Within HSE06 hybrid DFT, MnNiF6 (R-3, No. 148) is found to have a largest atomic spin magnetic moment of 2.728 μ_B.

o-LuFeO3 was studied in HSE06 hybrid DFT, where its largest atomic spin magnetic moment equals 4.180 μ_B. Experimentally, LuFeO3 (P63cm) has an ordered moment of 2.84 μB (for Fe, at 6 K, by neutron diffraction, on a bulk sol-gel sample).

Within rVV10, Te_{Cl} in rhombohedral YOCl (1 out of 8) (remark: doubtful: differences from other cells or methods may come from unequal k-meshes, smearings or other settings) is found to have a largest atomic spin magnetic moment of 0.627 μ_B.

BaY2NiO5 (Immm, No. 71) was studied in r2SCAN+rVV10 (remark: not the ground state), where its largest atomic spin magnetic moment equals 1.625 μ_B.

Ni4ZnO5 (Immm) was studied in r2SCAN meta-GGA (remark: not the ground state), where its largest atomic spin magnetic moment equals 1.701 μ_B.

Pb_{Sb} (8-fold site) in YbMnSb2 (P4/nmm, No. 129) (1 out of 16) was studied in r2SCAN meta-GGA, where its largest atomic spin magnetic moment equals 4.082 μ_B.

Sn_{Ti} (next to 3 C and 3 N) in Ti2Mo2CN3 (P3m1, No. 156) (1 out of 8) was studied in HISS, where its largest atomic spin magnetic moment equals 1.134 μ_B.

A 2D form of MnTe2S6 (C2/m, No. 12) (2L) was studied in DFT-LDA, where its largest atomic spin magnetic moment equals 2.705 μ_B.

double perovskite Ba2MoNiO6 was studied in DFT (PBEsol) (remark: not the ground state), where its largest atomic spin magnetic moment equals 1.586 μ_B. Experimentally, Ba2MoNiO6 (Fm-3m) has an ordered moment of 2.04 μB (for Ni, neutron powder diffraction).

Within DFT-LDA, a 2D form of Ca2MnBr6 is found to have a largest atomic spin magnetic moment of 4.797 μ_B.

Within LDA+U+SOC, AuCoO2(11-20) surface (R-3m, No. 166) (t_film = 4.3 Å) is found to have a largest atomic spin magnetic moment of 2.882 μ_B and a magnitude of the largest atomic orbital magnetic moment of 0.258 μ_B.

Rb2CaNiF6 (Fm-3m) was studied in DFT-LDA, where its largest atomic spin magnetic moment equals 1.667 μ_B.

Within DFT (PBEsol), P_{Se} in Cs2CaSe2 (C2/c, No. 15) (1 out of 12) (remark: doubtful: two programs disagree under PBEsol) is found to have a largest atomic spin magnetic moment of 0.558 μ_B.

Nb_{Hf} in HfZr2SnSe8 (P-3m1, No. 164) (1 out of 4) was studied in optB88-vdW, where its largest atomic spin magnetic moment equals 0.723 μ_B.

The (100) surface of GdAlO3 perovskite (Pnma) (8.0 Å film) was studied in EV93, where its largest atomic spin magnetic moment equals 6.757 μ_B.

Within rVV10, ZnMoF6 (C2/m, No. 12) is found to have a largest atomic spin magnetic moment of 1.246 μ_B.